| Compound | Symmetry | Case | Theory | Remark | Result | experimental value |
|---|---|---|---|---|---|---|
| Pt2Pd3 | I4/mmm | neutral Pd vacancy (next to 4 Pd and 8 Pt), 25-atom cell | r2SCAN meta-GGA | - | density of states within about 0.4 eV of the Fermi level 1.492 states/eV per atom | - |
| ZnTa2O6 | P42/mnm | Mo substituting for Zn, 1 in 4 | HSE06 hybrid DFT | - | calculated widest gap near the Fermi level 2.096 eV; calculated gap between filled and empty levels 0.907 eV; net spin moment of the cell 2 μB | undoped ZnTa2O6 (Pbcn): band gap = 4.36 eV |
| MgCoB (magnesium cobalt boride) | P4/nmm | (101) slab, 11.9 Å film | r2SCAN meta-GGA | - | calculated band gap 0.0 eV | - |
| Cu2O3 | Cmmm | - | HSE06 hybrid DFT | - | largest spin moment on one atom 1.009 μB | - |
| InAu₂SbBi₂ | R3m | (11-20) slab, 9.4 Å film | DFT (PBEsol) | - | surface energy 0.6 J/m² | - |
| Sr₄Au₂N (strontium gold nitride) | I4/mmm | (100) slab, 10.1 Å film | HSE06 hybrid DFT | doubtful | density of states within about 0.2 eV of the Fermi level 0.330 states/eV per atom | - |
| SnS (tin sulfide) | P2₁2₁2₁ | (010) slab, 14.8 Å film | DFT (PBEsol) | - | calculated band gap 0.7 eV | bulk SnS (alpha-SnS, orthorhombic Pnma): band gap = 1.05 eV |
| Zn2VO4 | Fd-3m | - | r2SCAN meta-GGA | - | net magnetic moment 0.1 μB per atom | - |
| Na₂PdH₆ (sodium palladium hydride) | Fm-3m | (111) slab, 8.3 Å film | r²SCAN-L | doubtful: it includes the strain energy of another functional's geometry | surface energy 0.2 J/m² | - |
| Sr2Ag3Zn4Sn | C222 | Cd substituting for Zn (site 1 of 3), 1 in 12 | SG4 | - | density of states within about 0.4 eV of the Fermi level 0.452 states/eV per atom | - |
| Pd-Au-Ag compound Pd₂Au₈Ag | C2/m | (100) slab, 14.0 Å film | DFT (PBEsol) | doubtful | density of states within about 0.2 eV of the Fermi level 0.360 states/eV per atom | - |
| HfSbS4 | - | sheet | DFT (PBEsol) | - | density of states within about 0.4 eV of the Fermi level 0.255 states/eV per atom | - |
| delta-Al3Ni2 | P-3m1 | Cr substituting for Al (6-fold site), 1 in 18 | HSE06 hybrid DFT | - | density of states within about 0.4 eV of the Fermi level 0.256 states/eV per atom; spin polarisation near the Fermi level 10.19 %; net spin moment of the cell 4.279 μB; largest spin moment on one atom 3.567 μB | - |
| YAuSi (yttrium gold silicide) | P6₃mc | (11-20) slab, 4.3 Å film | HSE06 hybrid DFT | - | calculated band gap 0.8 eV | - |
| RhBr3 | C2/m | sheet, 1 layer | r2SCAN meta-GGA | - | ionization potential 6.4 eV | - |
| Au5Ag6Sn | Immm | neutral Au-on-Ag antisite (next to 4 Ag, 6 Au and 2 Sn), 36-atom cell | DFT (PBEsol) | - | density of states within about 0.4 eV of the Fermi level 0.288 states/eV per atom | - |
| SrZnRhSn2 | P4/nmm | (100) surface, 9.1 Å film | r2SCAN meta-GGA | - | density of states within about 0.2 eV of the Fermi level 0.514 states/eV per atom | - |
| Ca-Zn-In compound CaZnIn₄ | Cmcm | (110) slab, 4.3 Å film | HSE06 hybrid DFT | - | work function 4.0 eV | - |
| Co₂Hf₃Si₄ (cobalt hafnium silicide) | C2/m | (110) slab, 10.7 Å film | HSE06 hybrid DFT | doubtful: it includes the strain energy of another functional's geometry | surface energy 2.1 J/m² | - |
| Y₂Pt₂Pd₄B (yttrium platinum palladium boride) | I4/mmm | neutral V_B, 36-atom cell | r2SCAN meta-GGA | - | density of states within about 0.4 eV of the Fermi level 0.228 states/eV per atom | - |
| beta-Ga₂O₃ | - | Ta_Ga (4-fold site), 1 in 16 | r2SCAN meta-GGA | doubtful: the moment doesn't fit the electron count, so bands are partly filled on this k-mesh | net spin moment of the cell 0.889 μB; largest spin moment on one atom 0.379 μB | - |
| ZnSnO3 | R32 | - | SevenNet-l3i5 (machine-learned potential) | - | formation energy -1.5 eV per atom | - |
| Sc4PtAu3 | Pmmm | neutral Sc vacancy (next to 4 Au and 4 Pt), 32-atom cell | r2SCAN meta-GGA | - | mean outward shift of the defect site's first shell of neighbours 0.338 Å; largest shift of a host atom 0.687 Å | - |
| Ta₃Te₄ (tantalum telluride) | P6₃/m | - | PET-OMat-S (machine-learned potential) | - | elastic constant C44 48.96 GPa; highest zone-centre vibration of the computed cell 202.2 cm⁻¹; Poisson's ratio (Hill average) 0.271; longitudinal speed of sound in a polycrystal 3.339 km/s; transverse speed of sound in a polycrystal 1.873 km/s; elastic Debye temperature 208.4 K | - |
| ZrHf₃S₂Se₆ | - | neutral V_Hf (site 3 of 3) in a sheet, 36-atom cell, from the pure elements | r2SCAN meta-GGA | - | formation energy 6.9 eV | - |
| TaNbWSi₆ (tantalum niobium tungsten silicide) | Fmm2 | (100) slab, 4.6 Å film | HSE03 | - | calculated band gap 0.0 eV | - |
| Rb2AgCl7 | C2/m | (010) surface, 10.3 Å film | r²SCAN+D3(BJ)-ATM | - | calculated smallest direct gap 0.844 eV | - |
| La-Ru compound LaRu | P6₃/mmc | - | r2SCAN meta-GGA | - | volume 26 Å³ per atom | - |
| CsKCd₂P₂ (cesium potassium cadmium phosphide) | C2/m | - | r2SCAN meta-GGA | - | volume 30 Å³ per atom | - |
| FrNa₂P (francium sodium phosphide) | Pmmn | Sb_P, 1 in 8 | HSE06 hybrid DFT | - | calculated widest gap near the Fermi level 0.642 eV; calculated gap between filled and empty levels 0.642 eV | - |
| CaOCl | C2/m | - | r²SCAN+D3(BJ) | - | formation energy -2.5 eV per atom | - |
| Ag2S3 | Fdd2 | (100) surface, 12.0 Å film | r2SCAN meta-GGA | - | ionization potential 5.6 eV | - |